First-principles data

Ca₄AsSbO (I4mm, tetragonal), +0.8% isotropic strain within the (100) plane | evGW@r²SCAN | computed bandgap: 2.61 eV
VCu (Pm3̄m, cubic) | HISS | computed bandgap: 0.00 eV
W5TaAl2 (P-4m2) | HSE | computed bandgap: 0.00 eV
Te4Sb3AsCl4 (Cm), -1% biaxial strain in the (001) plane | DD-RSH-CAM | computed bandgap: 1.14 eV
8H-SiC | GFN1-xTB (tight binding) | computed bandgap: 2.16 eV [experiment: band gap = 2.8 eV (8-layer polytype, optical)]
Ge₂Si (P3m1, trigonal) | HSE | computed bandgap: 1.09 eV
Y₆MoO₁₂ (R3̄, rhombohedral), [112̄0], [11̄00] shear strain component = +3% | HSE | computed bandgap: 3.63 eV
ScAl3N4 (P3m1), -3% biaxial strain in the (0001) plane, other dimensions held | HSE | computed bandgap: 4.14 eV
CdPbGeO4 (Pmc21), +1.6% biaxial strain in the (100) plane, other dimensions held | HSEsol+SOC (remark: doubtful) | computed bandgap: 0.33 eV
Rh₂Bi₂SeS (P2₁, monoclinic) | HSE | computed bandgap: 0.79 eV
Zn₂GeSiN₄ (I4̄, tetragonal) | GW (G0W0 from r²SCAN) | computed bandgap: 4.21 eV
GaAl₂BAs₄ (R3m, rhombohedral) | r²SCAN+SOC | computed bandgap: 0.41 eV
Mg3BeP2O (P4/mmm) | HSE | computed bandgap: 0.53 eV
Mg₂CdZn₂O₅ (I4̄m2, tetragonal) | HISS | computed bandgap: 3.64 eV
Rb₂ThAu₂Se₄ (C2/m, monoclinic), using the Rb₂ThAu₂Te₄ cell parameters | r²SCAN | computed bandgap: 1.27 eV
CdIn₂Se₄ (I4/m, tetragonal) | MGGAC | computed bandgap: 2.03 eV [experiment: CdIn2Se4 (α, P-42m): band gap = 1.55 eV (indirect, photoconductivity)]